First-principles data

rev-vdW-DF2 run on SnBr2 [Pnma], -2.4% biaxial strain in the (001) plane finished: a = 8.263 angstrom, unit-cell edge length b = 4.098 angstrom, c lattice constant = 10.79 angstrom, volumetric mass density = 5.065 g/cm3, average nearest-neighbor distance = 2.878 angstrom, smallest first-neighbour distance of bromine = 2.854 angstrom [lab value: SnBr2 (Pnma): a = 8.394, b = 4.237, c = 10.525 Å (X-ray powder diffraction, on the paper's own axes); unstrained SnBr2 (Pnma): density 4.92 g/cm³]
PBE run on Ti4Co7Ge6 [Im-3m] (remark: doubtful) finished: average DOS within approximately ±0.4 eV of the Fermi level = 0.611 states/eV per atom
WC run on cubic ZrO2 [Fm-3m] finished: calculated minimum vertical band gap = 3.697 eV [lab value: ZrO2 (monoclinic, P21/c): smallest direct gap 5.3 eV (electron energy loss spectroscopy)]
PBEsol+D3 run on MgZn3O4 [P3m1], -1.6% biaxial strain in the (0001) plane finished: electron effective mass = 0.21 m₀
MACE-MPA-0 (machine-learned potential) run on Pb3Ti2SnO9 [Cm] finished: lowest optical-branch frequency at the BZ center (negative for an imaginary mode) = 40.43 cm^-1
PBEsol run on K2NaCl3 [P-3m1], -1.5% biaxial strain in the (0001) plane finished: atomic volume = 27 A^3/atom
PBEsol run on Tc2Al [I4/mmm], -2.25% uniaxial strain along [001] (remark: without LO-TO splitting) finished: maximum zone-center phonon frequency (no LO-TO splitting) = 355 cm^-1
PET-OMat-S (machine-learned potential) run on In5P2As3 [Imm2] finished: atomic volume = 28 A^3/atom
GFN1-xTB (tight binding) run on zinc blende SnGe, -1% biaxial strain in the (110) plane finished: atomic volume = 28 A^3/atom
PBE run on Sr2RuSnO6 [I4/m], -1.2% uniaxial strain along [100] (remark: not the ground state) finished: average DOS within approximately ±0.2 eV of the Fermi level = 0.452 states/eV per atom, spin polarization around the Fermi energy = -99.74 %, maximum local spin moment = 1.409 Bohr magnetons, E(ε) − E(0) = 1.202 meV/atom, longitudinal stress in uniaxial tension (+) or compression (−) = -1.889 GPa
PET-OMAD-S (machine-learned potential) run on GeSi8C [Imm2], +3.38% shear strain between [010] and [100] finished: E(ε) − E(0) = 2.655 meV/atom, shearing stress (τ) = 1.374 GPa
PBEsol run on cubic TiC finished: average DOS within approximately ±0.2 eV of the Fermi level = 0.150 states/eV per atom, ⟨vF⟩ = 5.629 10⁵ m/s, G_Hill = 191.3 GPa, E_VRH = 464.0 GPa, c11 = 559.9 GPa, c12 = 123.3 GPa [lab value: shear modulus 186 GPa (single crystal, 298 K), Young's modulus 489 GPa (polycrystal, 300 K, nanoindentation), C11 513 GPa (single crystal, 298 K), C12 113 GPa (NaCl structure)]
PBE run on Sr2RuNbO6 [I4/m], -1.6% biaxial strain in the (001) plane finished: average DOS within approximately ±0.2 eV of the Fermi level = 0.309 states/eV per atom, spin polarization around the Fermi energy = -84.43 %, maximum local spin moment = 0.794 Bohr magnetons
TPSS run on ScAlN2 [I4_1/amd] (remark: doubtful: it includes the strain energy of another functional's geometry) finished: enthalpy of formation = -1.6 eV per atom
PBEsol run on wurtzite LiBr [P63mc] (remark: without LO-TO splitting) finished: maximum zone-center phonon frequency (no LO-TO splitting) = 335 cm^-1 [lab value: LiBr (Fm-3m): highest zone-centre phonon 171 cm⁻¹ (film, 295 K, far-infrared transmission minimum)]
GFN1-xTB (tight binding) run on SiGe [P-3m1], -2.4% biaxial strain in the (0001) plane finished: lowest optical-branch frequency at the BZ center (negative for an imaginary mode) = 44.87 cm^-1